Calculated properties

Calculations on 4H-GaSe (under uniaxial strain of +2% in the [1-100] direction, other dimensions fixed) with vdW-DF-cx yield a computed smallest direct gap of 0.707 eV. Experimentally, GaSe (P63mc) has a band gap of 3.5 eV (film, 1 layer, 77 K, scanning tunnelling spectroscopy).